Simulation summary

According to DFT-HSE06, tetragonal SiS2 (I-42d) has a lattice parameter a of 5.580 Å, a lattice constant c of 8.664 Å, a crystallographic density Dx of 2.271 g/cm3, a ⟨dNN⟩ of 2.132 Å and a S–neighbour distance averaged over the 2 closest atoms of 2.132 Å. In experiments on SiS2 (I-42d), a = 5.42, c = 8.718 Å (X-ray diffraction). In experiments on SiS2 (Ibam), the density is 2020 kg/m³, or 2.02 g/cm³ (298 K).
At the DFT (LDA) level, the point defect Al_Si in Ga1 Si1 Ti6 (P-6m2) (on 1 of 6 sublattice sites) shows an electronic density of states near the Fermi level (within about 0.4 eV) of 1.018 states/eV per atom.